| Formula | Symmetry | Case | Theory | Remark | Volume [Å³ per atom] | expt. |
|---|---|---|---|---|---|---|
| Ag2Sb2O7 | C2/m | - | DFT-HSE06 | - | 15 | - |
| TeAsBr | P3m1 | - | PET-OMat-S+D3(BJ) (machine-learned potential) | - | 28 | - |
| HgCdS2 | Cm | - | Stillinger-Weber (force field) | - | 25 | - |
| SrMg3Ga | Cmcm | - | PET-MAD-S 1.6 (machine-learned potential) | - | 27 | - |
| cubic InN | - | -1.5% (110) biaxial strain | SevenNet-l3i5 (machine-learned potential) | - | 16 | unstrained InN (P63mc): volume = 15.39 Å³/atom (diffraction) |
| Ga5P4Sb | Imm2 | +1% biaxial strain in the (100) plane | DFT (LDA) | - | 21 | - |
| In2TeSeH2 | P-6m2 | - | DFT-r2SCAN | - | 18 | - |
| MgHfRuAu | F-43m | - | DFT-PBEsol | - | 17 | - |
| InGa4PAs4 | R3m | - | DFT-r2SCAN | - | 23 | - |
| HfNbCS | P-6m2 | - | DFT-PBEsol | - | 14 | - |
| InAl3P3Bi | P3m1 | P = 4.5 GPa | N12 | - | 22 | - |
| ScPdP | P-62m | - | PET-OMat-S (machine-learned potential) | - | 16 | - |
| Pt8Pd3Au | C2/m | - | DFT-r2SCAN | - | 15 | - |
| Ga5P3As2 | I-4m2 | - | DFT (LDA) | - | 21 | - |
| CaAl2Te4 | P4/nbm | +0.5% (001) biaxial strain | WC | - | 30 | - |
| Rb2SrCd2S4 | C2/m | -1% (001) biaxial strain | DFT-r2SCAN | - | 29 | - |
| YSn | Cmcm | - | DFT-HSE06 | - | 27 | - |
| ZnCdAs4 | P2/m | - | DFT-r2SCAN | - | 21 | - |
| Pt3GeSi2 | C222 | - | DFT-PBEsol | - | 16 | - |
| Si3CSn2 | Imm2 | +1.5% biaxial strain in the (100) plane | PET-OMAD-S (machine-learned potential) | - | 21 | - |
| SiSSe | Ima2 | +2% (010) biaxial strain | PBEsol+D3 | doubtful: it relaxed to a cell whose proportions differ from the given one's by over 8% | 25 | - |
| Be2CdZn3Te6 | P3m1 | - | optPBE-vdW | - | 29 | - |
| HfSnSSe3 | P3m1 | P = 1.5 GPa | r²SCAN+rVV10 | - | 24 | - |
| LiAlSiO4 | I-4 | - | DFT-PBEsol | - | 12 | LiAlSiO4 (Pna21): volume = 11.54 Å³/atom (diffraction) |
| Hf3ZrTi2Au3Cu3 | Cmm2 | -1.2% uniaxial deformation along [001] | DFT-PBEsol | - | 17 | - |
| Bi2S2Se | R3m | - | HSE06+D3(BJ) | - | 25 | - |
| MgBePb2P4 | I-4 | - | DFT-PBEsol | - | 23 | - |
| Ba2ErPO6 | Fm-3m | +1.6% uniaxial deformation along [110] | DFT-r2SCAN | - | 13 | - |
| ScAu4 | I4/m | +1.6% uniaxial deformation along [110] | DFT-PBEsol | - | 17 | - |
| Pt4Si3Ge | Pm | -1% uniaxial strain along [001] | DFT-r2SCAN | - | 15 | - |
| AgNaSn2Cl6 | R3 | - | DFT-HSE06 | - | 31 | - |
| AgGeSeS2 | C2/m | - | r²SCAN+D3(BJ) | - | 23 | - |